When a slab model of the (100) surface of Sr2ZnPAs (about 14 Å thick (on the ordered crystal's own axes)) is calculated with PBEsol+D3(BJ), the calculated band gap is 0.46 eV.
When V(Rh) (q = 0) in C15 PuRh2 (24-atom cell, Pu-rich) is calculated with PET-OMat-S (machine-learned potential), the E_form is 0.68 eV.
When Bi(Te) in a sheet of TeSe2 (1 in 12) is calculated with DFT (r2SCAN) (remark: doubtful: the cells may differ in a second way, such as a distortion that only some of them made, so their differences needn't come from the stated change), the EA is 4.39 eV.
When RhAu2Zn3 in P4/mmm is calculated with DFT (r2SCAN), the cell parameter a is 3.030 Å and the lattice parameter c is 9.719 Å.
When RuFeP4(110) in P2/m (12.2 Å film) is calculated with N12, the work function is 4.71 eV.
We ran vdW-DF-C09 on V4Se3S in Pm (remark: doubtful: it includes the strain energy of another functional's geometry) and found that its ΔH_mix relative to VS (Pnma) and VSe (Pnma) is 20.77 meV atom⁻¹.
We ran hybrid DFT (HSE06) on BaZnO2(010) in Pna21 (3.7 Å film) and found that its avg. NN distance rNN is 2.008 Å, its slab thickness between the outermost nuclei is 2.435 Å and its minimum nearest-neighbour distance is 1.869 Å.
When As(P) (5-fold site) in MoP2 in Cmc21 (12.5% As) is calculated with DFT (r2SCAN), the electronic DOS in a window of about ±0.4 eV centered on the Fermi energy is 0.172 states/eV per atom.
We ran DFT-PBEsol on RbAlO2(110) in I-42d (4.0 Å film) and found that its EA is 2.00 eV.
We ran PET-OMat-S+D3(BJ) (machine-learned potential) on BaFeO6I in P312 (remark: not the ground state) and found that its lowest optical phonon frequency at Γ (imaginary shown as negative) is 93.05 cm⁻¹.
When V(Ca) (q = 0) in Ca2RhNiGe2 in P-4m2 (24-atom cell) is calculated with DFT (r2SCAN), the electronic DOS in a window of about ±0.4 eV centered on the Fermi energy is 0.730 states/eV per atom.
When Pd8In in I4/mmm is calculated with DFT-PBEsol, the bulk modulus is 191 GPa.
We ran HISS on CsScS2(11-20) in P63/mmc (3.8 Å film) and found that its ionization potential is 5.86 eV.
We ran DFT-PBEsol on MgHgS2(010) in Pna21 (12.2 Å film) and found that its ionization potential is 6.13 eV.
We ran hybrid DFT (HSE06) on Cu(V) in Mg3V2O8 in Cmce (1 in 4) and found that its substitution energy is 11.54 eV.
When Se(Te) (site 3 of 3) in Y8Sb3Te4 in C2/m (1 in 8) is calculated with DFT-PBEsol, the substitution energy is -0.91 eV.
We ran PBEsol+DMFT on the (101) surface of Hf4CoP in P4/mcc (4.0 Å film) and found that its largest persistent d-electron local moment in the paramagnet is 0.089 μ_B, its maximum equal-time d-shell moment is 1.433 μ_B and its QP mass enhancement is 1.042.
When PtNi2Cu3 in Cm is calculated with DFT-PBEsol, the bulk modulus is 207 GPa.
When rocksalt YTe is calculated with rev-vdW-DF2, the bulk modulus is 66 GPa. Experimentally, YTe (Fm-3m) has a bulk modulus of 67 GPa (powder, high-pressure energy-dispersive XRD).
We ran hybrid DFT (HSE06) on Zn4SSePo2 in I-42m and found that its me* is 0.08 m_e.
We ran hybrid DFT (HSE06) on Ag2CuZn3 in Cmmm and found that its calculated band gap is 0.00 eV.
When YWN3(010) in Ama2 (7.2 Å film) is calculated with DFT (r2SCAN), the specific surface energy is 1.09 J/m2.
When CaMgGa3(100) in I-4m2 (8.5 Å film) is calculated with hybrid DFT (HSE06), the calculated band gap is 0.00 eV.
We ran r2SCAN+SOC on the (010) surface of HfPd6Zn5 in Cmmm (18.1 Å film) and found that its electronic DOS in a window of about ±0.2 eV centered on the Fermi energy is 0.441 states/eV per atom.
When BiGaO3 in R-3 is calculated with HISS, the me* is 0.92 m_e.
When La5Ag4Al in P4/mmm is calculated with DFT-PBEsol, the c33 is 68.19 GPa, the c44 is 26.40 GPa, the Poisson's ratio from the Hill-averaged bulk and shear moduli is 0.366, the longitudinal wave speed cL in a polycrystal is 3.318 km s⁻¹, the polycrystalline shear wave velocity is 1.525 km s⁻¹ and the elastic Debye temperature θD is 171.9 K.
We ran hybrid DFT (HSE06) on SrNi2Ge2(101) in I4/mmm (11.5 Å film) and found that its calculated band gap is 0.00 eV. Measurements on bulk SrNi2Ge2 (ThCr2Si2 type, I4/mmm) find a band gap of 0 eV (a metal, no gap).
We ran vdW-DF3-opt1 on KTlTe2 in I4/mcm and found that its shear modulus (VRH average) is 13.79 GPa, its aggregate Young's modulus Y (VRH) is 33.94 GPa, its c11 is 35.05 GPa, its c12 is 14.90 GPa, its c13 is 11.22 GPa and its c33 is 44.66 GPa.
When As(Sb) in SrCdSbBr in R-3m (1 in 8) is calculated with r2SCAN+D3(BJ), the cell parameter a is 4.695 Å, the lattice parameter c is 39.69 Å, the ⟨d⟩ from the doped site to its 7 NNs is 3.000 Å and the relative change in mean atomic volume is -0.737 %.
We ran DFT-PBEsol on In(Al) (next to 6 Al, 2 Ir and 5 Pd) in IrPd3Al4 in R3 (1 in 16) and found that its electronic DOS in a window of about ±0.4 eV centered on the Fermi energy is 0.385 states/eV per atom.
We ran DFT (r2SCAN) on Zn(Au) in A15 V3Au (1 in 8) and found that its substitution energy is -0.05 eV.
When KErTe2 in R-3m is calculated with DFT-PBEsol, the electronic DOS in a window of about ±0.4 eV centered on the Fermi energy is 1.508 states/eV per atom, the spin polarisation in the vicinity of the Fermi level is -80.53 % and the largest atomic spin magnetic moment is 2.590 μ_B.